DFT results

[DFT (PBE)] zinc metagermanate (ZnGeO3) in Cm, same cell size and shape as ZnSnO3: electronic DOS g(EF) = 0.067 states/eV per atom
[DFT-LDA] BaRbFe4As4 in Cmmm, magnetic ordering: ferromagnetic: electronic DOS g(EF) = 0.881 states/eV per atom, maximum local spin moment = 0.000 Bohr magnetons
[DFT (PBE)] Pd2BiAs in P-6m2: electronic DOS g(EF) = 0.450 states/eV per atom, average Fermi velocity = 8.070 10⁵ m/s, VRH shear modulus G = 13.55 GPa, Hill-averaged Young's modulus = 38.93 GPa, C11 = 114.6 GPa, C12 = 96.76 GPa
[DFT-LDA] YCd4PO4 in P4/mmm, under biaxial strain of +2.4% in the (001) plane, other dimensions fixed (remark: doubtful: the k-mesh, or the interpolation on it, may be too coarse): electronic DOS g(EF) = 0.015 states/eV per atom
[DFT (PBE)] PbRuO3 in Pm-3m: electronic DOS g(EF) = 0.455 states/eV per atom, spin polarization P close to the Fermi level = -12.49 %, maximum local spin moment = 1.275 Bohr magnetons
[DFT (PBEsol)] VNiCu in Imm2: electronic DOS g(EF) = 0.686 states/eV per atom, average Fermi velocity = 3.542 10⁵ m/s
[DFT (PBE)] fluorite-type nickel disilicide: electronic DOS g(EF) = 0.304 states/eV per atom, average Fermi velocity = 6.862 10⁵ m/s, VRH shear modulus G = 47.97 GPa, Hill-averaged Young's modulus = 129.6 GPa, C11 = 181.3 GPa, C12 = 126.8 GPa
[r2SCAN meta-GGA] vanadium(III) nitride (VN) in Fm-3m: electronic DOS g(EF) = 0.869 states/eV per atom, average Fermi velocity = 4.449 10⁵ m/s, VRH shear modulus G = 176.2 GPa, Hill-averaged Young's modulus = 450.3 GPa, C11 = 660.5 GPa, C12 = 177.3 GPa [measured: shear modulus = 159 GPa (isotropic average), Young's modulus = 357 GPa (NaCl type); VN (Fm-3m): C12 = 135 GPa (film, line-focus acoustic microscopy); VN (cubic, Fm-3m): C11 = 537 GPa (epitaxial single-crystal film on MgO(001), 2.6 um thick, SAW velocity directional variation)]
[DFT (PBE)] WC-type niobium(III) nitride in P-6m2: electronic DOS g(EF) = 0.110 states/eV per atom
[DFT (PBE)] half-Heusler LiAuSb: electronic DOS g(EF) = 0.435 states/eV per atom, average Fermi velocity = 7.886 10⁵ m/s
[DFT (PBE)] Ag4CuNiSn2 in P-4m2: electronic DOS g(EF) = 0.367 states/eV per atom
[LDA (VWN)] TaZn2 in Fd-3m, uniaxial [111] strain of -1%: electronic DOS g(EF) = 0.388 states/eV per atom
[DFT (PBEsol)] Pd5Co3Ni2 in Cmmm: electronic DOS g(EF) = 1.427 states/eV per atom, spin polarization P close to the Fermi level = -78.74 %, maximum local spin moment = 1.961 Bohr magnetons
[DFT-LDA] CoSb6Te2 in P-62m, at a pressure of 3 GPa: electronic DOS g(EF) = 0.627 states/eV per atom
[DFT (PBE)] NbW in Cmmm: electronic DOS g(EF) = 0.612 states/eV per atom, average Fermi velocity = 7.560 10⁵ m/s
[PBE+D3(BJ)] BiVSe4 in P-6m2: electronic DOS g(EF) = 0.453 states/eV per atom, spin polarization P close to the Fermi level = 7.44 %, maximum local spin moment = 1.008 Bohr magnetons
[SCAN] iridium(IV) selenide (IrSe2) in P-3m1, under biaxial strain of +2.4% in the (0001) plane, other dimensions fixed: electronic DOS g(EF) = 0.623 states/eV per atom, average Fermi velocity = 4.092 10⁵ m/s
[DFT (PBEsol)] 4H-copper, +1.5% strain along the [11-20] axis, no transverse cell relaxation: electronic DOS g(EF) = 0.298 states/eV per atom, average Fermi velocity = 10.01 10⁵ m/s, strain-induced change in total energy = 1.748 meV per atom, axial stress under uniaxial loading (tensile positive) = 3.748 GPa
[SCAN] WReO6 in P4/mmm: electronic DOS g(EF) = 0.158 states/eV per atom
[DFT-LDA] ScCd3Ag4 in Im-3m: electronic DOS g(EF) = 0.514 states/eV per atom
[DFT (PBEsol)] Zr3Sc in Pm-3m: electronic DOS g(EF) = 1.625 states/eV per atom
[DFT (PBE)] SrHfBi2Sb4 in P4/mmm, under biaxial strain of +3% in the (001) plane, other dimensions fixed (remark: doubtful): electronic DOS g(EF) = 0.554 states/eV per atom
[r2SCAN meta-GGA] SnGe in P63mc, at 1.5 GPa: electronic DOS g(EF) = 0.008 states/eV per atom
[DFT (PBEsol)] FeNi3B4 in Pm, shear strain of +1.8% between the [010] and [001] directions: electronic DOS g(EF) = 0.428 states/eV per atom, spin polarization P close to the Fermi level = -8.38 %, maximum local spin moment = 0.577 Bohr magnetons, strain-induced change in total energy = 1.259 meV per atom, τ_shear = 2.872 GPa